Simulation summary

formula, symmetry, case, theory, remark, result, observed
K2Ag2GeSe4(0 0 1) slab, Fddd, 10.7 Å thick film, DFT-LDA, -, VBM depth below vacuum 5.03 eV, -
Au5Ag2In6Sb2, P1, -, DFT (PBEsol), -, lattice parameter a 4.529 angstrom; lattice parameter b 6.615 angstrom; lattice parameter c 12.18 angstrom, -
Ga5N2P2As, Imm2, "(100) surface, 5.5 Å film", HISS, -, calculated minimum direct band gap 1.294 eV, -
powellite (calcium molybdate), -, -, r²SCANh, -, calculated width of the largest electronic gap close to E_F 4.646 eV; calculated highest occupied to lowest unoccupied eigenvalue gap 4.646 eV, "band gap 3.79 eV (tetragonal scheelite, powder, UV-vis diffuse reflectance)"
YPd5Si, P4/mmm, -, r2SCAN meta-GGA, -, lattice parameter a 4.011 angstrom; lattice parameter c 7.096 angstrom, -
BaAl2Te4 (barium aluminum telluride), P4/nbm, "(1 0 0) slab, 8.4 Å thick film", BLYP+D3, -, VBM depth below vacuum 5.15 eV, -
NiRh2S4, I41/amd, "Co substituting for Ni, 1 in 4", HSE06 hybrid DFT, -, substitutional energy 0.64 eV, -
CsAgS3 (cesium silver sulfide), C2/c, -, HSE06 hybrid DFT, -, calculated minimum direct band gap 2.590 eV, -
Ba4LaO5, I4, -, HSEsol, -, N(E) within ~0.2 eV of E_F 0.186 states/eV per atom, -
Sr2Pt2SiGe5, Amm2, -, r2SCAN meta-GGA, -, E_f -0.66 eV atom⁻¹, -
HfPd8Al2 intermetallic, Immm, "(0 0 1) slab, 12.2 Å thick film", MS-B86bl, -, N(E) within ~0.2 eV of E_F 0.329 states/eV per atom, -
CsMg4Bi3, P4/mmm, "neutral Cs vacancy, 32-atom cell", HSE06 hybrid DFT, -, calculated width of the largest electronic gap close to E_F 1.163 eV; calculated highest occupied to lowest unoccupied eigenvalue gap 0.000 eV, -
MgMnPd14, P4/mmm, "neutral Pd vacancy (site 1 of 5), 32-atom cell", DFT (PBEsol), -, N(E) within ~0.4 eV of E_F 1.181 states/eV per atom; spin polarisation in the vicinity of the Fermi level 1.42 %; max. atomic spin moment m_s 3.976 Bohr magnetons, -
CaLaFeSnO6, Pc, "N substituting for O (site 6 of 6), 1 in 24", r2SCAN meta-GGA, not the ground state, total magnetic moment per cell 19 Bohr magnetons; max. atomic spin moment m_s 4.052 Bohr magnetons, -
ScPtNiSn intermetallic, F-43m, "(1 1 0) slab, 9.0 Å thick film", SOGGA, -, calculated band-gap energy 0.00 eV, -
Ca7Pd2Au2 intermetallic, Imm2, -, MACE-MPA-0 (machine-learned potential), -, incompressibility 34 GPa, -